Calculated properties

Formula  Symmetry  Case  Method  Remark  Result  experiment
Ti₄WZn₃  P4/mmm  -  PBEsol  -  electrical resistivity at 300 K 37.4 μΩ-cm  -
In₂O₃  P6₃/mmc  external pressure of 4 GPa  HSE06  -  volume strain εV -2.272 %  -
Ba₄ZnCd₃Sn₄  Imm2  -  MACE-MPA-0 (machine-learned potential)  -  heat of formation -0.53 eV atom⁻¹  -
N2H8AtCl  F-43m  at 6 GPa  r²SCAN+D3(BJ)  -  volume 9.9 Å³ per atom  -
SnGe₃Se₃Te  Pm  biaxially strained by -2.4% in the (001) plane, cell otherwise fixed  HSE06  -  calculated VBM–CBM gap 0.58 eV  -
BiGaO2S  P4mm  -  PBEsol  -  θD from elastic constants 331.1 K  -
Hf₃Se₂  I4/mmm  uniaxial ε_[110] = +1.5%, ε⊥ = 0  HSE06+D3(BJ)  -  density of states N(E) averaged over approximately EF ± 0.2 eV 0.263 states/eV per atom; strain-induced change in total energy 4.555 meV atom⁻¹; uniaxial stress σ (positive in tension) 4.775 GPa  -
In₂TeSe  P1  -  LDA  -  ω_max(Γ) of the simulation cell 201.9 1/cm  -
YPdAu₄  F4̄3m  -  LDA  -  density of states N(E) averaged over approximately EF ± 0.2 eV 0.545 states/eV per atom  -
PdIn  Pm-3m  -  WC  -  density of states N(E) averaged over approximately EF ± 0.2 eV 0.365 states/eV per atom; average Fermi velocity 9.633 10⁵ m/s  -
GeO₂  I4₁/amd  -  r2SCAN  -  second-order elastic constant C33 282.5 GPa; second-order elastic constant C44 94.89 GPa; VRH Poisson's ratio 0.289; polycrystalline longitudinal sound velocity 7.713 km s⁻¹; polycrystalline shear wave velocity 4.204 km s⁻¹; θD from elastic constants 639.8 K  GeO2 (amorphous): longitudinal speed of sound = 3.61 km/s (290 K), transverse speed of sound = 2.21 km/s (290 K), Debye temperature = 309 K (low-temperature limit); GeO2 (amorphous, vitreous): Poisson's ratio = 0.197 (298 K)
TaZrWMo  P4mm  -  r²SCAN+SOC  -  volume 17.7 Å³ per atom  -
Mo₃Pt  Pm3̄n  cell parameters taken from Nb₃Pt  LDA  doubtful: the average over energy may be far from the value at the Fermi level itself, and can even change the other way  density of states N(E) averaged over approximately EF ± 0.2 eV 1.173 states/eV per atom  -
AlSiS  R-3m  -  r²SCAN+D3(BJ)  -  a 3.689 Å; c lattice constant 32.45 Å; mass density 2.271 g/cm3; average nearest-neighbour interatomic distance 2.321 Å; minimum first-shell distance around Al 2.335 Å; distance from Al to its farthest first-shell neighbor 2.419 Å  -
Sc₆Ga₂C  Fm3̄m  -  r2SCAN  -  volume 19.5 Å³ per atom  -
TaCu  P6̄m2  -  r²SCAN+D3(BJ)-ATM  -  volume 15.1 Å³ per atom  -
Sr₂NF  Fd3̄m  -  r2SCAN  -  heat of formation -2.07 eV atom⁻¹  -
MnAl  P4/mmm  -  PBEsol  -  a 2.949 Å; c lattice constant 2.845 Å; mass density 5.499 g/cm3; average nearest-neighbour interatomic distance 2.524 Å  a = 2.773, c = 3.608 Å (powder, synchrotron X-ray diffraction); MnAl (τ (L1_0), P4/mmm): density = 5.2 g/cm³
Ca2AuGa3  Cm  -  HSE06  -  calculated VBM–CBM gap 0.00 eV  -
PtTe₂  P3̄m1  -  WC  -  density of states N(E) averaged over approximately EF ± 0.2 eV 0.428 states/eV per atom; average Fermi velocity 5.777 10⁵ m/s  -
GaAlN2  I-42d  +0.8% biaxial strain in the (100) plane  HSE06  -  calculated smallest direct gap 4.165 eV  -
RbNaZn₂P₂  P3̄m1  -  HSE06  -  calculated VBM–CBM gap 1.61 eV  -
ZnPb₂Se₃  P3̄m1  -  vdW-DF-C09  -  bulk elastic modulus 61 GPa  -
SrCaAl₂Si₂O₈F₂  C2  -  r2SCAN  -  minimum first-shell distance around Sr 2.381 Å; distance from Sr to its farthest first-shell neighbor 2.631 Å  -
ramsdellite TiO₂  -  (100)-plane biaxial strain: +1.2%  PET-OMAD-S (machine-learned potential)  -  strain-induced change in total energy 2.161 meV atom⁻¹; average in-plane stress (tensile positive) 2.508 GPa  -
Cs₂K₂Cd₄AsP₃  Cm  external pressure of 2 GPa  HSE06  -  a 22.15 Å; lattice parameter b 4.406 Å; c lattice constant 7.631 Å; mass density 4.567 g/cm3; average nearest-neighbour interatomic distance 2.892 Å; minimum first-shell distance around Cd 2.497 Å  -
Cs2Rb2KNa3S4  Fmm2  -  LDA  -  volume 28.2 Å³ per atom  -
Zr₂PdIn  P4/mmm  -  PBEsol  -  density of states N(E) averaged over approximately EF ± 0.2 eV 0.802 states/eV per atom; average Fermi velocity 3.702 10⁵ m/s; Voigt–Reuss–Hill shear modulus 46.79 GPa; polycrystalline Young's modulus (Hill) 124.2 GPa; second-order elastic constant C11 155.2 GPa; second-order elastic constant C12 88.42 GPa  -
Sc₂SbSe  P6̄m2  -  HSE06  doubtful: it includes the strain energy of another functional's geometry  heat of formation -1.43 eV atom⁻¹  -
SrCaNI  P3̄m1  -  HSE06  -  calculated VBM–CBM gap 3.02 eV  -
Al4P3As  R3m  -1% biaxial strain in the (0001) plane  HSE06  -  calculated smallest direct gap 2.995 eV  -
L21 MnCo₂Sn  -  strained +3.38% in shear between [110] and [001]  r2SCAN  -  total magnetic moment per atom 1.30 μ_B/atom  unstrained MnCo2Sn (Fm-3m): saturation moment per atom = 1.27 μB